According to DFT-PBE, Hf2Ti3N5 in R-3m has a unit cell dimension a of 3.099 angstrom and a lattice constant c of 37.74 angstrom.

At the optB88-vdW level, niobium on the molybdenum site (NbMo) in trigonal MoTaSe3Te in P3m1, no. 156 (1 out of 4) (remark: doubtful) shows a density of states within about 0.4 eV of the Fermi energy of 0.567 states/eV per atom.

At the DFT-PBE level, the (110) surface plane of Heusler SnAg2Li in Fm-3m, no. 225 (4.6 Å thick) (remark: doubtful: it includes the strain energy of another functional's geometry) shows a surface energy per unit area of 0.57 J m⁻².

According to PBE+D3(BJ), a sheet of 2H-CdI2 in P-3m1 (3 layers) has a cleavage energy E_cl of 0.23 J m⁻².

At the DFT-PBE level, a neutral arsenic-on-zinc antisite defect (AsZn) in rhombohedral ZnK4As2 in R-3m, no. 166 (28-atom supercell) shows a mean outward relaxation of the nearest neighbours around the defect of -0.143 angstrom and a maximum displacement of a host atom from its unrelaxed position of 0.326 angstrom.

At the PET-OMat-S (machine-learned potential) level, the (11-20) surface plane of trigonal NiAuSb2 in P-3m1, no. 164 (4.2 Å thick) shows a surface energy per unit area of 0.56 J m⁻².

According to DFT (r2SCAN), zirconium on the hafnium site (ZrHf) (site 2 of 4) in rhombohedral Hf4N3 in R3m, no. 160 (dopant: Zr, 25%) (remark: doubtful) has a density of states within about 0.4 eV of the Fermi energy of 0.424 states/eV per atom.

At the DFT-PBEsol level, a neutral vacant germanium site (VGe) (6-fold site) in cubic ordered Sn0.5Ge2.5N4 in F-43m, no. 216 (pure-element reservoirs, 28-atom supercell) (remark: doubtful: it includes the strain energy of another functional's geometry) shows a formation energy E_f of 8.09 eV.

At the DFT-PBEsol level, a neutral Zn vacancy in Hg2ZnTe3 in C2 (24-atom cell) shows a mean outward relaxation of the nearest neighbours around the defect of -0.091 angstrom and a maximum displacement of a host atom from its unrelaxed position of 0.530 angstrom.

According to DFT-PBEsol, the (010) surface of Ni2AlAs in Pmc21 (16.7 Å film) has an average nearest-neighbor distance of 2.322 angstrom, a z_max − z_min of the slab's atomic positions of 15.91 angstrom and a smallest interatomic separation of 2.226 angstrom.

According to MACE-MPA-0 (machine-learned potential), monoclinic MgSiO3 (magnesium metasilicate) in C2/m, no. 12 (remark: without LO-TO splitting) has a highest Γ-point phonon frequency of 951 cm⁻¹. Experimentally, MgSiO3 (R-3) has a highest zone-centre phonon of 802 cm⁻¹ (powder, 293 K, Raman spectroscopy).

According to SevenNet-0 (machine-learned potential), a neutral N vacancy (next to 3 Nb and 2 Ta) in TaNbN2 in P31m (36-atom cell, from the pure elements) has a formation energy E_f of 2.06 eV.

At the DFT-PBEsol level, indium on the germanium site (InGe) (site 2 of 2) in orthorhombic ordered Ge0.75Si0.25O2 in Cmmm, no. 65 (1 out of 6) shows a unit cell dimension a of 6.333 angstrom, a lattice constant b of 6.229 angstrom, a lattice constant c of 5.795 angstrom, an average nearest-neighbor distance at the 6-coordinate dopant site of 2.075 angstrom and a relative change in mean atomic volume of 4.854 %.

According to optB88-vdW, a neutral aluminum-on-nickel antisite defect (AlNi) in orthorhombic Al5Ni in Cmmm, no. 65 (supercell size: 36 atoms, chemical potential limit: Al-rich) (remark: doubtful: it includes the strain energy of another functional's geometry) has a formation energy E_f of 0.13 eV.

At the DFT (r2SCAN) level, a neutral vacant germanium site (VGe) (site 1 of 6) in monoclinic ordered Sn0.25Si0.25Ge0.5 in Pm, no. 6 (24-atom supercell) shows a density of states within about 0.4 eV of the Fermi energy of 0.151 states/eV per atom.

At the DFT-PBEsol level, the (001) surface plane of cubic MnS (manganous sulfide) in Fm-3m, no. 225 (12.4 Å thick) (remark: not the ground state) shows a net magnetic moment μ of 2.08 μ_B/atom.